Calculated properties

1. cubic perovskite BaSnO₃, Si_Sn, doped with 12.5% silicon: r²SCAN0 calculated widest gap in the density of states around E_F 3.639 eV, calculated HOMO-LUMO energy gap ΔE_HL 3.639 eV [expt.: undoped BaSnO3 (perovskite, Pm-3m): band gap = 3.1 eV]
2. TlAlF₄ (#15), neutral Va_F (2-fold site), 24-atom host supercell: DFT-PBEsol calculated widest gap in the density of states around E_F 3.163 eV, calculated HOMO-LUMO energy gap ΔE_HL 0.000 eV
3. RbBeI₃ (#12): DFT-HSE06 calculated widest gap in the density of states around E_F 4.953 eV, calculated HOMO-LUMO energy gap ΔE_HL 4.953 eV
4. MgAl₂O₄ (#141): r²SCAN+SOC calculated widest gap in the density of states around E_F 6.223 eV, calculated HOMO-LUMO energy gap ΔE_HL 6.223 eV
5. MnGa₂O₄ (#82), Sn_Ga (site 2 of 2), 1 out of 10: DFT-HSE06 (remark: doubtful: the moment doesn't fit the electron count, so bands are partly filled on this k-mesh) calculated widest gap in the density of states around E_F 1.797 eV, calculated HOMO-LUMO energy gap ΔE_HL 0.000 eV, total spin magnetic moment of the cell 25.75 μB, maximum local spin moment 4.548 μB
6. Rb2NaMnF6 (I4/mmm): DFT-HSE06 (remark: doubtful) calculated widest gap in the density of states around E_F 3.561 eV
7. HfSeTe, sheet: HSE12s (remark: doubtful) calculated widest gap in the density of states around E_F 0.453 eV, calculated HOMO-LUMO energy gap ΔE_HL 0.453 eV
8. Zr3GeO8 (I-42m), Te substituting for Ge, 1 in 4: HSE12 calculated widest gap in the density of states around E_F 3.934 eV, calculated HOMO-LUMO energy gap ΔE_HL 3.934 eV
9. YAlN₂ (#115), neutral Va_Y, 32-atom host supercell: DFT-PBEsol (remark: doubtful) calculated widest gap in the density of states around E_F 0.799 eV
10. La₃NOS₂ (#12): DFT-r2SCAN calculated widest gap in the density of states around E_F 2.278 eV, calculated HOMO-LUMO energy gap ΔE_HL 2.278 eV
11. perovskite CaSnO₃, P_O (next to 2 Ca and 2 Sn), 1 out of 24: PBE0-1/3 calculated widest gap in the density of states around E_F 3.494 eV, calculated HOMO-LUMO energy gap ΔE_HL 3.494 eV, total spin magnetic moment of the cell 1 μB, maximum local spin moment 0.509 μB [expt.: undoped CaSnO3 (Pnma): optical gap = 4.44 eV (at an unstated temperature)]
12. In₄NPAs₂ (#25), neutral P_In (next to 2 N), 32-atom host supercell: LAK calculated widest gap in the density of states around E_F 0.652 eV, calculated HOMO-LUMO energy gap ΔE_HL 0.652 eV